Simulation summary

crystal, space group, system, functional, remark, result, experiment
BiPt16Sb, #12, -, r²SCAN, -, DOS within ~0.4 eV of E_F 0.939 states/eV per atom; modulus of rigidity (Hill average) 42.93 GPa; Young's modulus (Voigt–Reuss–Hill average) 121.3 GPa; polycrystalline Poisson's ratio ν (Hill average) 0.413; polycrystalline longitudinal sound velocity 3.814 km s⁻¹; polycrystalline shear wave velocity 1.470 km s⁻¹, -
PtCr2WC, #123, -, LDA, -, DOS within ~0.4 eV of E_F 1.060 states/eV per atom; highest spin moment of any atom 0.542 μB, -
W2CoRh, P1, -, PBEsol, -, DOS within ~0.4 eV of E_F 0.844 states/eV per atom, -
MnFe4Pt3Ni4, Pmmm, -, rMS-RPBEl, -, DOS within ~0.4 eV of E_F 0.696 states/eV per atom; spin polarisation in the vicinity of the Fermi level -47.89 %; highest spin moment of any atom 3.757 μB, -
Ni12AlBi3, P4/mmm, -, r2SCAN+rVV10, -, DOS within ~0.4 eV of E_F 0.717 states/eV per atom, -
Mg4La3Sr, #123, -, vdW-DF-cx, -, DOS within ~0.4 eV of E_F 1.040 states/eV per atom, -
Ag6BiPO8, R3, -, revTPSS, -, DOS within ~0.4 eV of E_F 0.459 states/eV per atom, -
Pt7PdW2Mo2, #25, "under biaxial strain of +1.5% in the (001) plane, other dimensions fixed", r²SCAN, -, "DOS within ~0.4 eV of E_F 0.562 states/eV per atom; average in-plane normal stress (+ tensile, − compressive) 9.780 GPa", -
MnIr, #123, -, HSE06, -, DOS within ~0.4 eV of E_F 0.676 states/eV per atom; spin polarisation in the vicinity of the Fermi level -23.35 %; highest spin moment of any atom 4.218 μB, -
CoBa2PO6, #225, spin-paired calculation, LDA, -, DOS within ~0.4 eV of E_F 0.732 states/eV per atom, -
Au3InSb2, Cmcm, -, r²SCAN, -, DOS within ~0.4 eV of E_F 0.357 states/eV per atom, -
Ba2SrY3Ag3Sn3, Imm2, -1% biaxial strain in the (100) plane, PBEsol, -, "DOS within ~0.4 eV of E_F 0.594 states/eV per atom; elastic strain energy 1.363 meV atom⁻¹; average in-plane normal stress (+ tensile, − compressive) -0.759 GPa", -
YScZr6Cu4, I4mm, -, LDA, -, DOS within ~0.4 eV of E_F 0.903 states/eV per atom, -
Ti3MoPd2, P-3m1, at 16 GPa, r²SCAN, -, DOS within ~0.4 eV of E_F 0.888 states/eV per atom, -
SnMnCu2S4, #39, in the Cu2HgSnS4 lattice, r²SCAN, -, DOS within ~0.4 eV of E_F 0.261 states/eV per atom; spin polarisation in the vicinity of the Fermi level 3.75 %; highest spin moment of any atom 4.312 μB, "unstrained SnMnCu2S4 (I-42m): ordered moment = 4.28 μB (single crystal, for Mn, 2 K, single-crystal neutron diffraction)"
Sn2Mn, #140, -, HSE06, -, DOS within ~0.4 eV of E_F 0.458 states/eV per atom; spin polarisation in the vicinity of the Fermi level -33.87 %; highest spin moment of any atom 3.559 μB, "ordered moment = 2.3 μB (tetragonal, for Mn, neutron diffraction)"
Pt6TaTi5, #65, -, BEEF-vdW, -, DOS within ~0.4 eV of E_F 0.942 states/eV per atom, -
Pb3In8, #12, -, mBEEF, "doubtful: the k-mesh, or the interpolation on it, may be too coarse", DOS within ~0.4 eV of E_F 0.416 states/eV per atom, -
Cu2Sr2O5, #55, -3% strain applied along the [001] axis, mBEEF, -, DOS within ~0.4 eV of E_F 0.326 states/eV per atom, -
Al3NiNb2, #194, "under biaxial strain of +2.4% in the (10-10) plane, other dimensions fixed", r²SCAN, -, "DOS within ~0.4 eV of E_F 0.493 states/eV per atom; elastic strain energy 20.60 meV atom⁻¹; average in-plane normal stress (+ tensile, − compressive) 9.089 GPa", -
Si7C5Ge2, R3m, at 1 GPa, r²SCAN, -, DOS within ~0.4 eV of E_F 0.164 states/eV per atom, -
SnMnSe4, #10, up-up-down-down spin configuration, r2SCAN+rVV10, -, DOS within ~0.4 eV of E_F 0.226 states/eV per atom; highest spin moment of any atom 3.289 μB, -
VSe5, #63, spin-paired calculation, rev-vdW-DF2, doubtful, DOS within ~0.4 eV of E_F 0.512 states/eV per atom, -
Ni3CoMgO8, #166, (11-20) in-plane biaxial strain of -3%, HISS, doubtful: the cell isn't fully relaxed, "DOS within ~0.4 eV of E_F 0.386 states/eV per atom; elastic strain energy 14.65 meV atom⁻¹; average in-plane normal stress (+ tensile, − compressive) -8.070 GPa", -